Computed values

- BN in P-6m2: GW (G0W0@PBE) calculated bandgap 6.0 eV [experiment: optical gap 6.04 eV (deep-UV cryogenic micro-photoluminescence of the exciton)]
- titania in Pca2_1, at 6 GPa: LDA calculated bandgap 2.6 eV [experiment: TiO2 (TiO2(B)): band gap 3.0 eV (n-type)]